First-principles data

Crystal, Space group, Case, Functional, Remark, Result, measured
orthorhombic CoAgSi2, No. 31, -, PBE, -, crystal density 6.495 g/cm³; mean nearest-neighbour distance 2.365 Å; mean distance between the silver site and the 10 closest atoms 2.699 Å, -
A15 V3Ge, No. 223, -4.5% (001) biaxial strain, r²SCAN, -, crystal density 7.412 g/cm³; mean nearest-neighbour distance 2.333 Å; shortest bond length from Ge to its first coordination sphere 2.555 Å; d_max from Ge to its first coordination shell 2.691 Å; out-of-plane strain normal to (001) 4.032 %, -
trigonal ZrAlN2, No. 164, -, PBE, -, crystal density 5.706 g/cm³; mean nearest-neighbour distance 2.153 Å; unit-cell parameter a 3.019 Å; lattice parameter c 5.393 Å; mean distance between the aluminum site and the 6 closest atoms 2.099 Å, -
orthorhombic Sr2ZrRuO6, No. 25, -, PBE, -, crystal density 5.676 g/cm³; mean nearest-neighbour distance 2.176 Å; unit-cell parameter a 4.083 Å; b lattice parameter 8.135 Å; lattice parameter c 4.083 Å; mean distance between the ruthenium site and the 5 closest atoms 2.015 Å, -
1T-platinum(IV) selenide, -, -, PBE+D3(BJ), -, crystal density 9.897 g/cm³; mean nearest-neighbour distance 2.527 Å; unit-cell parameter a 3.772 Å; lattice parameter c 4.808 Å; mean distance between the selenium site and the 3 closest atoms 2.527 Å, "density = 9.53 g/cm³, a = 3.72, c = 5.06 Å (CdI2 type (C6))"
trigonal VZr7N8, No. 164, -, PBEsol, -, crystal density 6.995 g/cm³; mean nearest-neighbour distance 2.264 Å; unit-cell parameter a 6.261 Å; lattice parameter c 5.605 Å; mean distance between the zirconium site and the 6 closest atoms 2.294 Å, -
cubic HgMnSi, No. 216, -, PBE, not the ground state, crystal density 7.690 g/cm³; mean nearest-neighbour distance 2.709 Å; unit-cell parameter a 6.257 Å; mean distance between the mercury site and the 8 closest atoms 2.709 Å, -
NbRu, P63/mmc, -, PBEsol, -, crystal density 9.328 g/cm³; mean nearest-neighbour distance 2.597 Å; unit-cell parameter a 3.840 Å; lattice parameter c 5.407 Å; mean distance between the ruthenium site and the 8 closest atoms 2.623 Å, -
SnO2, Fd-3m, -, PBE, -, crystal density 5.395 g/cm³; mean nearest-neighbour distance 2.129 Å; unit-cell parameter a 9.054 Å; mean distance between the oxygen site and the 3 closest atoms 2.129 Å, "SnO2 (tetragonal, P42/mnm): density = 7 g/cm³"
trigonal Hf2ZrS6, No. 164, -, PBE+D3(BJ), -, crystal density 5.471 g/cm³; mean nearest-neighbour distance 2.543 Å; unit-cell parameter a 3.610 Å; lattice parameter c 17.23 Å; mean distance between the zirconium site and the 6 closest atoms 2.552 Å, -
cubic Zr4CN3, No. 221, -1.5% (001) biaxial strain, PBEsol, -, crystal density 7.404 g/cm³; mean nearest-neighbour distance 2.257 Å; shortest bond length from N to its first coordination sphere 2.257 Å; d_max from N to its first coordination shell 2.305 Å; out-of-plane strain normal to (001) 0.560 %, -
Fe3AlO6, R3, -, PBE, -, crystal density 4.924 g/cm³; mean nearest-neighbour distance 1.913 Å; unit-cell parameter a 4.975 Å; lattice parameter c 13.71 Å; mean distance between the aluminum site and the 6 closest atoms 1.934 Å, -
ZrW5N6, C2/m, -, PBEsol, -, crystal density 14.11 g/cm³; mean nearest-neighbour distance 2.085 Å; unit-cell parameter a 9.817 Å; b lattice parameter 4.189 Å; lattice parameter c 6.359 Å; angle β between the conventional lattice vectors a and c 99.82 deg, -
trigonal W2Ti2SeTe7, No. 156, -, rev-vdW-DF2, -, crystal density 7.764 g/cm³; mean nearest-neighbour distance 2.729 Å; unit-cell parameter a 3.575 Å; lattice parameter c 27.73 Å; mean distance between the titanium site and the 6 closest atoms 2.762 Å, -
rutile-type silicon(IV) oxide, -, -, PBE, -, crystal density 4.087 g/cm³; mean nearest-neighbour distance 1.782 Å; unit-cell parameter a 4.249 Å; lattice parameter c 2.704 Å; mean distance between the silicon site and the 6 closest atoms 1.803 Å, "density = 4.29 g/cm³ (stishovite, from X-ray cell), a = 4.179, c = 2.665 Å (powder)"
trigonal LaAgOSe, No. 156, -, PBE, -, crystal density 5.940 g/cm³; mean nearest-neighbour distance 2.478 Å; unit-cell parameter a 4.239 Å; lattice parameter c 6.141 Å; mean distance between the selenium site and the 3 closest atoms 2.539 Å, -
trigonal GaScNAs, No. 156, -, PBEsol, -, crystal density 4.731 g/cm³; mean nearest-neighbour distance 2.114 Å; unit-cell parameter a 3.751 Å; lattice parameter c 5.865 Å; mean distance between the scandium site and the 3 closest atoms 2.173 Å, -
trigonal Sc2GaN3, No. 164, -, PBEsol, -, crystal density 5.287 g/cm³; mean nearest-neighbour distance 2.183 Å; unit-cell parameter a 3.124 Å; lattice parameter c 7.493 Å; mean distance between the gallium site and the 6 closest atoms 2.156 Å, -
monoclinic CdMg5O6, No. 8, -, LDA, -, crystal density 3.742 g/cm³; mean nearest-neighbour distance 1.965 Å; unit-cell parameter a 16.96 Å; b lattice parameter 3.243 Å; lattice parameter c 5.643 Å; angle β between the conventional lattice vectors a and c 109.3 deg, -
hexagonal WSTe, No. 187, -, PBE+D3(BJ), -, crystal density 9.304 g/cm³; mean nearest-neighbour distance 2.569 Å; unit-cell parameter a 3.308 Å; lattice parameter c 12.94 Å; mean distance between the tungsten site and the 6 closest atoms 2.569 Å, -
trigonal Y2Ge2Te5, No. 156, "P3m1 ordered phase, 36% dissimilar pairs", rVV10, -, crystal density 5.466 g/cm³; mean nearest-neighbour distance 2.973 Å; unit-cell parameter a 4.293 Å; lattice parameter c 36.58 Å, -
zincblende cadmium(II) telluride, No. 216, +3.6% uniaxial strain parallel to [001], PBEsol, -, crystal density 5.846 g/cm³; mean nearest-neighbour distance 2.810 Å; shortest bond length from Te to its first coordination sphere 2.810 Å; d_max from Te to its first coordination shell 2.810 Å; average transverse strain -1.415 %, unstrained CdTe (F-43m): density = 5.85 g/cm³ (300 K)
tetragonal zirconium silicon sulfide, No. 129, -, PBEsol, -, crystal density 5.058 g/cm³; mean nearest-neighbour distance 2.589 Å; unit-cell parameter a 3.522 Å; lattice parameter c 8.011 Å; mean distance between the zirconium site and the 9 closest atoms 2.726 Å, "density = 4.96 g/cm³ (tetragonal, calculated from X-ray cell), a = 3.545, c = 8.058 Å (tetragonal PbFCl type, single crystal, 293 K, single-crystal X-ray diffraction)"
cubic Sc3MoN, No. 221, -, PBEsol, -, crystal density 4.949 g/cm³; mean nearest-neighbour distance 2.354 Å; unit-cell parameter a 4.347 Å; mean distance between the molybdenum site and the 12 closest atoms 3.074 Å, -
orthorhombic Li3BiO4, No. 31, -, PBEsol, -, crystal density 5.122 g/cm³; mean nearest-neighbour distance 1.960 Å; unit-cell parameter a 6.551 Å; b lattice parameter 5.658 Å; lattice parameter c 5.139 Å; mean distance between the bismuth site and the 4 closest atoms 2.017 Å, -
face-centered cubic iridium, -, -, LDA, -, crystal density 22.82 g/cm³; unit-cell parameter a 3.825 Å, "density = 22.4 g/cm³ (from specific gravity), a = 3.84 Å"
monoclinic TiNbMo2, No. 10, -, PBEsol, -, crystal density 8.705 g/cm³; mean nearest-neighbour distance 2.701 Å; unit-cell parameter a 2.797 Å; b lattice parameter 4.378 Å; lattice parameter c 5.252 Å; angle β between the conventional lattice vectors a and c 99.26 deg, -
rhombohedral Ga2ScInN4, No. 160, -, PBE, -, crystal density 6.696 g/cm³; mean nearest-neighbour distance 2.205 Å; unit-cell parameter a 3.157 Å; lattice parameter c 30.62 Å; mean distance between the gallium site and the 6 closest atoms 2.185 Å, -
BCT-zinc monoxide, -, -, PBE+D3(BJ), -, crystal density 5.320 g/cm³; mean nearest-neighbour distance 1.956 Å; unit-cell parameter a 5.564 Å; lattice parameter c 3.282 Å; shortest Zn nearest-neighbor distance 1.956 Å, "ZnO (hexagonal, P63mc): density = 5.66 g/cm³"
ε-iron monosilicide, No. 198, -2% uniaxial strain parallel to [001], PBE, -, crystal density 6.395 g/cm³; mean nearest-neighbour distance 2.272 Å; shortest bond length from Si to its first coordination sphere 2.272 Å; d_max from Si to its first coordination shell 2.772 Å; average transverse strain 0.543 %, "unstrained FeSi (FeSi type, P213): density = 6.171 g/cm³ (X-ray)"
SbBN2, P-6m2, -, rVV10, -, crystal density 5.322 g/cm³; mean nearest-neighbour distance 1.953 Å; unit-cell parameter a 3.382 Å; lattice parameter c 5.059 Å; mean distance between the antimony site and the 3 closest atoms 1.953 Å, -
wurtzite zinc monoselenide, No. 186, -, PBEsol, -, crystal density 5.345 g/cm³; mean nearest-neighbour distance 2.441 Å; unit-cell parameter a 3.980 Å; lattice parameter c 6.539 Å; mean distance between the zinc site and the 4 closest atoms 2.442 Å, "density = 5.26 g/cm³ (wurtzite, 300 K), a = 3.996, c = 6.54 Å (hexagonal)"